Simulation summary

Within GGA-PBEsol, the (100) surface of BaCrO4 (space group Pnma) (9.0 Å film) is found to have a calculated band gap of 2.50 eV. When bulk BaCrO4 (Pnma) is measured, the optical gap is 2.63 eV (at an unstated temperature).
Within HSE, the (1 0 1) surface of Y<sub>5</sub>PtZn<sub>4</sub> (space group P4/mmm, #123) (3.5 Å film) is found to have a calculated band gap of 0.00 eV.
HfTiZr<sub>6</sub>Pd<sub>4</sub> (space group I4mm, #107) was studied in HSE, where its calculated band gap equals 0.00 eV.
BiSb3SeTe5 (space group Pm) was studied in HSE06+D3, where its calculated band gap equals 0.41 eV.
Within DD-PBE0, CuI<sub>2</sub>Br (space group P2<sub>1</sub>/m, #11) is found to have a calculated band gap of 1.23 eV.
Within MS-PBEl, the (0 0 1) surface of Sr<sub>3</sub>Rh<sub>4</sub>Zn<sub>2</sub> (space group C2/m, #12) (8.3 Å film) is found to have a calculated band gap of 0.00 eV.
VPO<sub>5</sub> (space group P4/nmm, #129) was studied in HSE, where its calculated band gap equals 3.11 eV.
A sheet of SbVS4 (space group C2/m) (1 layer) was studied in rVV10, where its calculated band gap equals 0.00 eV.